Ru2Si [Pnma] (no spin) was studied in r2SCAN, where its formation energy equals -0.40 eV per atom.

TiCr2In [P42/mmc] (no spin) was studied in r2SCAN, where its formation energy equals 0.38 eV per atom.

Within r2SCAN, SrCuC [No. 139] is found to have a formation energy of 0.09 eV per atom.

AgBi2Te4 [No. 2] was studied in r²SCAN+rVV10, where its formation energy equals -0.18 eV per atom.

AgBiRuO4 [No. 2] was studied in r²SCAN+rVV10, where its formation energy equals -1.03 eV per atom.

Al2IrO6 [No. 162] was studied in r2SCAN, where its formation energy equals -2.08 eV per atom.

Within r2SCAN, Hf2V5Ni3 [No. 10] is found to have a formation energy of -0.14 eV per atom.

CuSe [No. 164] (no spin) was studied in r²SCAN+rVV10, where its formation energy equals -0.19 eV per atom. Experimentally, CuSe (P63/mmc) has a formation enthalpy of -39.5 kJ/mol (powder, 298.15 K, calorimetry).

Within r2SCAN, LiAg2VO4 [No. 64] is found to have a formation energy of -1.69 eV per atom.

WGa [No. 139] was studied in r2SCAN, where its formation energy equals 0.07 eV per atom.

Within r2SCAN, MnFeAl4 [P4/mmm] (no spin) is found to have a formation energy of -0.15 eV per atom.

BaZnO [P4/mmm] was studied in r2SCAN, where its formation energy equals -1.74 eV per atom.

Within vdW-DF-cx, SiS2 [R-3m] is found to have a formation energy of -0.65 eV per atom. As measured, SiS2 (Ibam) has a formation enthalpy of -250.6 kJ/mol (298 K).

Within r²SCAN+rVV10, In2SiTe5 [No. 9] is found to have a formation energy of -0.27 eV per atom.

PrZn3WN5 [No. 46] was studied in r2SCAN, where its formation energy equals -0.63 eV per atom.

Within r2SCAN, Ru3O4 [No. 14] is found to have a formation energy of -0.92 eV per atom.

BiFe3O6 [No. 7] was studied in r²SCAN+U+rVV10, where its formation energy equals -1.60 eV per atom.

Within r2SCAN, MnFe3B2 [No. 43] is found to have a formation energy of -0.23 eV per atom.

Rb4NaGeO3(NH)(NH2) [C2/c] was studied in r2SCAN, where its formation energy equals -1.05 eV per atom.

Within r²SCAN+rVV10, Sn3SiO5 [No. 26] is found to have a formation energy of -1.94 eV per atom.

Within r²SCAN+rVV10, BiGa3O6 [Pnma] is found to have a formation energy of -1.90 eV per atom.

NiN2O2F4 [No. 12] was studied in r²SCAN+rVV10, where its formation energy equals -1.09 eV per atom.

YMo4N5 [No. 13] was studied in r2SCAN, where its formation energy equals -0.74 eV per atom.

Within r2SCAN, OsNbO4 [No. 18] is found to have a formation energy of -1.99 eV per atom.